DFT results

| Formula | Space group | Case | Functional | Remark | Theoretical E_g [eV] | lab value |
|---|---|---|---|---|---|---|
| thorium osmium hydride ThOsH6 | R-3m | - | HSE06 | - | 3.21 | - |
| beta-yttrium disilicate | - | +1% biaxial strain parallel to (001) | HISS | - | 7.34 | - |
| Cd3Zn3S5Se | P3m1 | using the Mg3Zn3S5Se cell parameters | HSE06 | - | 2.49 | - |
| orthorhombic germanium telluride | - | - | SCAN | doubtful: a label or description may not fit the structure that was computed | 0.36 | GeTe (amorphous): optical gap 0.7 eV (298 K, Tauc gap) |
| CsK2AsO4 | I-42m | at 10 GPa | HISS+SOC | - | 7.04 | - |
| magnesium cyanamide | C2/m | - | PBE0 | - | 5.82 | - |
| barium strontium bismuth oxide Ba2Sr2Bi2O | I4/mmm | - | HSE06 | - | 1.17 | - |
| ordered Sc0.8In0.2N | Immm | - | HISS | - | 2.26 | - |
| lead tin mercury sulfide Pb2Sn3HgS6 | Cm | - | HSE06 | - | 1.06 | - |
| HfPb2GeO8 | Cmm2 | using the HfSn2GeO8 cell parameters | LDA | - | 1.20 | - |
| lithium oxide | P4_2/mnm | uniaxial [100] strain of -0.75% | HSE12s | - | 5.50 | unstrained Li2O (Fm-3m): band gap 8.0 eV |
| yttrium gallium aluminum nitride YGa2AlN4 | Pmm2 | - | r2SCAN+D3(BJ) | - | 2.04 | - |
| NaLaHfSnO6 | R3 | - | HSE06 | - | 5.99 | - |
| SrCa3Rh intermetallic | Pm-3m | - | LDA | - | 0.00 | - |
| RuPt intermetallic | P4/mmm | using the FePt cell parameters | HSE06 | - | 0.00 | - |
| zinc tungstate | C2/c | - | HSE06 | - | 4.57 | - |
| AlBP2 | P-4m2 | at p = 4 GPa | TPSSh | - | 1.17 | - |
| CaPdAgZn intermetallic | R3m | - | HSE06 | - | 0.00 | - |
| Cs2BaCaZnSe4 | Cm | +3% biaxial strain in the (010) plane, other dimensions held | HSE06 | - | 2.52 | - |
| zirconium tantalum aluminum carbide ZrTaAlC | P6_3mc | - | HISS+SOC | - | 0.00 | - |
| wurtzite zinc sulfide | - | uniaxial [11-20] strain of -1.6% | GLLB-SC | - | 3.66 | unstrained ZnS (2H, P63mc): band gap 3.91 eV (2 K, gap at Gamma) |
| potassium yttrium bismuth selenide K2YBiSe4 | P2/m | - | PBEsol | - | 1.85 | - |
| lanthanum copper selenide LaCuSe2 | R-3m | - | SCAN | - | 2.25 | - |
| MgZnSe2 | P3m1 | -2% uniaxial strain along [0001] | HSE06 | - | 2.72 | - |